DFT results

V3Mn3Sn2 (Pm), at 7.5 GPa | LDA (remark: doubtful) | magnetic moment: 0.45 μB per atom
Fe2CoNi (R-3m) | PET-OMat-S (machine-learned potential) | ΔE_f: 0.02 eV per atom
ordered SnS0.25Se0.25Te0.5 (Pm, No. 6) | rVV10 | density ρ: 5.593 g/cm³ | mean nearest-neighbour distance: 2.812 Å | lattice parameter a: 4.747 Å | length of lattice vector b: 4.342 Å | cell length c: 12.12 Å | angle between the a and c axes of the conventional cell: 90.35 degrees
cubic Fe3O4, ε_[001] = +2%, uniaxial | PBEsol | density ρ: 5.417 g/cm³ | mean nearest-neighbour distance: 1.906 Å | distance from oxygen to the closest atom in its first coordination shell: 1.859 Å | first-shell O bond distance (max.): 2.055 Å | mean lateral strain ε_lat: -0.732 % [expt.: unstrained Fe3O4 (inverse spinel, Fd-3m): density = 5.2 g/cm³]
WS2 (P63/mmc), +1.5% biaxial strain in the (0001) plane | LDA | computed minimum vertical band gap: 1.615 eV [expt.: unstrained WS2 (P63/mmc): smallest direct gap = 1.98 eV (300 K, A exciton transition energy, exciton binding not added)]
Cr3MnSi4 (R3, No. 146), +1.6% biaxial strain parallel to (0001) | LDA (remark: doubtful) | magnetic moment: 0.14 μB per atom
antiperovskite Cr3GaN (Pm-3m) | r2SCAN (remark: doubtful: it includes the strain energy of another functional's geometry) | ΔE_f: -0.11 eV per atom
C3Sn2 (R3m, No. 160) | PBEsol | electronic density of states near the Fermi level (within about 0.2 eV): 0.153 states/eV per atom
Zn6S5Se (P3m1), -2% biaxial strain in the (0001) plane | Stillinger-Weber (force field) | strain energy per atom: 6.489 meV/atom | mean in-plane stress (negative in compression): -2.794 GPa
hexagonal CuS, ε_[0001] = +1.2%, uniaxial | PBE | lattice parameter a: 3.803 Å | cell length c: 16.70 Å | density ρ: 4.555 g/cm³ | mean nearest-neighbour distance: 2.209 Å | distance from sulfur to the closest atom in its first coordination shell: 2.118 Å | first-shell S bond distance (max.): 2.383 Å [expt.: unstrained CuS (P63/mmc): a = 3.782, c = 16.29 Å (55 K, diffraction); unstrained CuS (hexagonal, P63/mmc): density = 4.76 g/cm³ (298 K)]
MoRu6Ti (P-6m2, No. 187), +1.6% biaxial strain parallel to (11-20) | LDA (VWN) | electronic density of states near the Fermi level (within about 0.2 eV): 1.271 states/eV per atom
NbO4Ti (Pc, No. 7) | PBEsol | ΔE_f: -2.86 eV per atom
CdCu2O3 (P3m1) | PET-OMat-S (machine-learned potential) | lowest optical phonon frequency at Γ (imaginary shown as negative): 38.59 cm-1
InAlO3 (R32) | WC (remark: doubtful) | m_h* (harmonic average over directions): 1.730 m₀
S6Sn2Zr, two-dimensional crystal | PBE | lattice parameter a: 3.689 Å | length of lattice vector b: 19.34 Å | mean nearest-neighbour distance: 2.582 Å | thickness d from the bottommost to the topmost atom: 2.977 Å | distance from zirconium to the closest atom in its first coordination shell: 2.576 Å | first-shell Zr bond distance (max.): 2.628 Å
BrMn2P (Cm, No. 8), ε_[100] = +2%, uniaxial | PET-OMat-S (machine-learned potential) (remark: doubtful: it relaxed to a cell whose proportions differ from the given one's by over 8%) | strain energy per atom: 0.908 meV/atom | uniaxial normal stress (compression negative): 0.672 GPa